Computed values

mBJ run on beta-NaFeO2-type MgSiN2, Sb_Si center, Sb doping level: 12.5% finished: total magnetization of the cell = 1 μ_B, max. atomic spin moment m_s = 0.201 μ_B
PBE+D3(BJ) run on MoSTe [No. 164], sheet, 2-layer finished: theoretical energy gap = 0.9 eV
PBEsol+D3(BJ) run on Si2CGe (11-20) [No. 156], t_film = 8.7 Å (remark: doubtful: it includes the strain energy of another functional's geometry) finished: γ_surf = 0.7 J m⁻²
MACE-MPA-0 (machine-learned potential) run on MoWReS5Se, sheet finished: formation enthalpy = -0.7 eV atom⁻¹
GGA-PBEsol run on HfSnSe4 (hafnium tin selenide) [No. 74] finished: mean density of states in a window of roughly ±0.4 eV centred on E_F = 0.268 states/eV per atom
GGA-PBEsol run on zincblende CdSe (110) [No. 216], t_film = 6.5 Å finished: average nearest-neighbor distance ⟨d_NN⟩ = 2.593 Å, film thickness (nucleus to nucleus) = 4.650 Å, smallest interatomic separation = 2.576 Å
GGA-PBEsol run on intermetallic SrAl4 (100) [No. 139], t_film = 6.6 Å finished: γ_surf = 1.0 J m⁻²
GGA-PBE run on SiC [I-4m2], Ga substituting for Si, under -1.2% of biaxial strain in the (001) plane, 1 in 16 finished: energy of substitution = 2.6 eV
GGA-PBE run on intermetallic TiAuCu2 (110) [No. 123], t_film = 8.9 Å (remark: doubtful: it includes the strain energy of another functional's geometry) finished: γ_surf = 1.2 J m⁻²
HSE06@PBE run on Cs2O [R-3m], (11-20) surface, 8.5 Å film finished: theoretical energy gap = 1.9 eV; vs experiment: bulk Cs2O (R-3m): band gap = 2.0 eV
GGA-PBE run on ordered KTa0.5Nb0.5O3 [No. 99], Ru_Ta center, 1 in every 4 substituted finished: a-axis length = 4.003 Å, unit-cell parameter c = 8.156 Å, average bond length at the dopant site (6 nearest neighbors) = 1.995 Å, relative change in mean atomic volume = -1.166 %
SevenNet-l3i5+D3(BJ) (machine-learned potential) run on rhombohedral Bi2Se3 [R-3m] finished: average volume per atom = 28 Å³ per atom; vs experiment: volume = 28.38 Å³/atom (diffraction)
WC run on ordered AlAs0.5Sb0.5 (11-20) [No. 160], t_film = 6.3 Å (remark: doubtful: the gap is so narrow that the bands may be crossed or inverted) finished: theoretical energy gap = 0.1 eV
MACE-MPA-0+D3(BJ) (machine-learned potential) run on MnReS4 [P-1] finished: formation enthalpy = -0.6 eV atom⁻¹
r²SCAN run on CoNiSi2 [Pmc21], (010) surface, 11.6 Å film finished: mean density of states in a window of roughly ±0.2 eV centred on E_F = 0.457 states/eV per atom
r²SCAN run on intermetallic AgCuSn (001) [No. 139], t_film = 12.8 Å finished: γ_surf = 0.5 J m⁻²
MACE-MPA-0 (machine-learned potential) run on ordered ZnS0.25Se0.5Te0.25 (11-20) [No. 156], t_film = 4.0 Å finished: γ_surf = 0.2 J m⁻²
GGA-PBEsol run on K [Im-3m], (111) surface, 7.6 Å film (remark: doubtful: the k-mesh, or the interpolation on it, may be too coarse) finished: mean density of states in a window of roughly ±0.2 eV centred on E_F = 0.891 states/eV per atom
r2SCAN+D3(BJ) run on ordered PtS0.5Se1.5 [No. 10] finished: average volume per atom = 21 Å³ per atom
GGA-PBEsol run on Ga3PAs2 (11-20) [No. 156], t_film = 5.9 Å finished: E_vac − E_VBM = 5.1 eV
PET-OMat-S (machine-learned potential) run on WSiC2 [P63mc], (11-20) surface, 4.7 Å film finished: γ_surf = 2.0 J m⁻²
PET-MAD-S 1.6 (machine-learned potential) run on cubic ZrN (001), t_film = 13.7 Å finished: γ_surf = 1.4 J m⁻²
GGA-PBEsol run on PtNiSi (platinum nickel silicide) [No. 216], (110) slab, t_film = 5.8 Å finished: average nearest-neighbor distance ⟨d_NN⟩ = 2.332 Å, film thickness (nucleus to nucleus) = 3.898 Å, smallest interatomic separation = 2.307 Å
GGA-PBEsol run on intermetallic TiMo (010) [No. 65], t_film = 11.6 Å finished: γ_surf = 2.4 J m⁻²